Q: What does PET-OMat-S (machine-learned potential) give for MnFe2PtPd2 (C2/m)?
A: The cell volume per atom is 14.3 Å^3/atom.

Q: What does PET-OMAD-S (machine-learned potential) give for C4Nb5Zr (P3m1, #156)?
A: The cell volume per atom is 13.5 Å^3/atom.

Task: estimate the PET-OMat-S (machine-learned potential) result for Hf2NiPtSi4 (Pm, #6) (+1.5% biaxial strain in the (001) plane).
Answer: cell volume per atom 15.2 Å^3/atom

Q: What does GGA-PBEsol give for Al6NiRh3 (Amm2, #38)?
A: The cell volume per atom is 13.4 Å^3/atom.

Task: estimate the GGA-PBEsol result for Al4Au3IrTa4 (Amm2, #38) (at 10 GPa).
Answer: cell volume per atom 15.3 Å^3/atom

Task: estimate the HSE06 hybrid DFT result for AgCo7CuSn3 (Imm2, #44).
Answer: cell volume per atom 15.0 Å^3/atom

Q: What does r2SCAN+rVV10 give for C13H6Cl2N3O2 (P21/c)?
A: The cell volume per atom is 11.7 Å^3/atom.
When it is measured, the volume is 12.42 Å³/atom (293 K, diffraction).

Task: estimate the r2SCAN meta-GGA result for Cs2NaRhF6 (Fm-3m).
Answer: cell volume per atom 16.6 Å^3/atom